Computed values

In7AsSb6 (#119) was studied in PET-OMAD-S (machine-learned potential), where its bulk modulus K equals 45 GPa.

Zr3TiSiGe (#187) was studied in PBEsol, where its atomic volume equals 18 Å³ per atom.

Within PBEsol, NiFeCaSi2 (#119) (-3% isotropic strain within the (001) plane) is found to have an atomic volume of 14 Å³ per atom.

Within r²SCAN, NiPt2CoFe6 (#99) is found to have an electronic DOS in a window of about ±0.2 eV centered on the Fermi energy of 0.584 states/eV per atom, a spin polarization around the Fermi energy of -54.45 % and a highest spin magnetic moment among all atomic sites of 3.228 μB.

MoV2Se4Te2 (#156) (with the lattice vectors of Ta2MoSe4Te2) was studied in r²SCAN+rVV10, where its average nearest-neighbor distance ⟨dNN⟩ equals 2.594 Å and its average distance from the V site to its 6 nearest neighbors equals 2.535 Å.

Ga2MgSSe3 (#1) ([001] axis strained by +2%, remaining dimensions unchanged) was studied in HSE06, where its theoretical band gap Eg equals 3.0 eV.

Sn2CsBr5 (#140) (under uniaxial strain of -1.5% in the [110] direction) was studied in CHGNet 0.3.0 (machine-learned potential), where its strain energy equals 0.224 meV atom⁻¹ and its uniaxial stress (+ tensile, − compressive) equals -0.109 GPa.

Au3InSn2 (P4mm) was studied in r²SCAN+rVV10, where its heat of formation equals 0.0 eV/atom.

Within MS1, BaTeBr (#71) is found to have a heat of formation of -1.9 eV/atom.

AlScPAs (#8) was studied in r²SCAN, where its CBM effective mass equals 0.38 m₀.

Within SevenNet-l3i5 (machine-learned potential), ScBa2O4 (#139) is found to have a C44 of 34.97 GPa, a polycrystalline Poisson's ratio ν (Hill average) of 0.299, a longitudinal wave speed cL in a polycrystal of 5.141 km s⁻¹, an isotropic aggregate VS of 2.754 km s⁻¹ and a ΘD (elastic) of 354.6 K.

Within WC, Mo2CoGe (F-43m) (on the lattice of Fe2CoGe) is found to have a magnetic moment per atom of 0.1 Bohr magnetons per atom.

PdRuHf2P2 (#115) was studied in HSE06, where its theoretical smallest direct gap equals 1.463 eV and its directionally averaged hole effective mass (harmonic mean) equals 0.566 m₀.

C34H44 (P-1) (at 3 GPa) was studied in rVV10, where its atomic volume equals 7 Å³ per atom. In the lab, C34H44 (P-1) at ambient pressure shows a volume of 8.63 Å³/atom (223 K, diffraction).

Within r²SCAN, SrHOCl (#186) ((11-20) biaxial strain, ε∥ = +2.25%, ε⊥ = 0) is found to have a strain energy of 4.277 meV atom⁻¹ and an average in-plane stress (σxx + σyy)/2 (tensile > 0) of 1.810 GPa.

HfO2 (hafnia) (#31) was studied in r²SCAN, where its atomic volume equals 11 Å³ per atom. Experimentally, HfO2 (P21/c) has a volume of 11.53 Å³/atom (diffraction).

CH6F6N3As (R-3m) (at 4.5 GPa) was studied in LDA, where its theoretical smallest direct gap equals 2.749 eV.

SnMg5S5Se (#6) was studied in PET-OMat-S (machine-learned potential), where its heat of formation equals -1.2 eV/atom.

Within EAM (force field), PtCo3Fe (#11) (-0.75% isotropic strain within the (001) plane) is found to have an atomic volume of 12 Å³ per atom.

ZnNiCoZr (#22) (+1.5% isotropic strain within the (110) plane) was studied in PBEsol+DMFT, where its largest lasting magnetic moment of any d shell in the paramagnetic regime equals 0.275 μB, its largest instantaneous d-shell magnetic moment equals 1.429 μB and its ratio of the quasiparticle effective mass to the band mass equals 1.373.

Within rigid-ion Morse (force field), ZnAl2O4 spinel (Fd-3m) (+1% uniaxial strain along [110]) is found to have an atomic volume of 9 Å³ per atom. When unstrained ZnAl2O4 (Fd-3m) is measured, the volume is 9.46 Å³/atom (diffraction).

Within vdW-DF2, SnFeLaBaO6 (#7) (ferromagnetic (001) planes stacked antiferromagnetically) is found to have a theoretical band gap Eg of 0.7 eV.

Within MS-B86bl, Hf3Si2 (#127) is found to have an atomic volume of 18 Å³ per atom.

Tl2IrSbO8 (#65) was studied in MACE-MPA-0 (machine-learned potential), where its lowest Γ-point phonon frequency excluding acoustic modes (imaginary reported as negative) equals 47.28 cm⁻¹.

Pt9MnY2 (#139) was studied in PET-OMat-S (machine-learned potential) (remark: not the ground state), where its bulk modulus K equals 162 GPa.

La2NiPtO6 (C2/m) (spins up-up-down) was studied in WC, where its magnetic moment per atom equals 0.1 Bohr magnetons per atom.

Within PBEsol, CsCrAs2S7 (C2) (on the lattice of CsCrP2S7) is found to have a highest spin magnetic moment among all atomic sites of 2.586 μB.

MnFe8Pd3 (Pmmm) was studied in r²SCAN, where its atomic volume equals 13 Å³ per atom.

Within PBEsol, Li2BaSiO4 (I-42m) (-1% biaxial strain in the (100) plane) (remark: doubtful) is found to have a directionally averaged hole effective mass (harmonic mean) of 1.160 m₀.

ZnCaAsI (#166) was studied in SOGGA (remark: doubtful), where its mean clamped-ion dielectric constant equals 8.034 and its zero-frequency electronic refractive index (directional average) equals 2.834.

Within r²SCAN+D3(BJ)-ATM, ScMg2As2 (#164) is found to have an electronic DOS in a window of about ±0.2 eV centered on the Fermi energy of 0.437 states/eV per atom.

Within r²SCAN, CuFeSi (#194) (remark: not the ground state; doubtful) is found to have an atomic volume of 12 Å³ per atom.